Computed values

r²SCAN gives Na2InIrS4 (P2/c) a volume per atom of 19.4 Å³ per atom.
r²SCAN predicts that LiGeBS4 (I-4) has a volume per atom of 19.1 Å³ per atom.
In experiments on ThMo2O8 (Pbca), the volume is 16.53 Å³/atom (diffraction). r²SCAN predicts that ThMo₂O₈ (P3̄m1) has a volume per atom of 17.1 Å³ per atom.
r²SCAN predicts that Mg₂GaTi₉N₁₂ (P3̄m1) has a volume per atom of 9.5 Å³ per atom.
r²SCAN gives GaCr(BO₃)₂ (R3̄) a volume per atom of 8.6 Å³ per atom.
r²SCAN predicts that SrCaScN2 (P3m1) has a volume per atom of 19.1 Å³ per atom.
r²SCAN predicts that Li₂Ba₃ZrSi₂O₈(SO₄)₂ (P3̄) has a volume per atom of 14.6 Å³ per atom.
Measurements on Mg2Mo3O8 (P63mc) find a volume of 10.93 Å³/atom (293 K, diffraction). r²SCAN predicts that Mg₂Mo₃O₈ (P6₃mc) has a volume per atom of 10.9 Å³ per atom.